{"compound": "α-Si3N4", "space_group": "P31c", "expt.": "optical gap 5.6 eV (powder, diffuse reflectance edge)", "method": "DFT (PBEsol)", "theoretical lowest direct band-gap energy E_dir [eV]": 4.604}
{"compound": "Zn7Pt3", "space_group": "Amm2, #38", "method": "r2SCAN meta-GGA", "DOS near E_F (about ±0.2 eV) [states/eV per atom]": 0.241}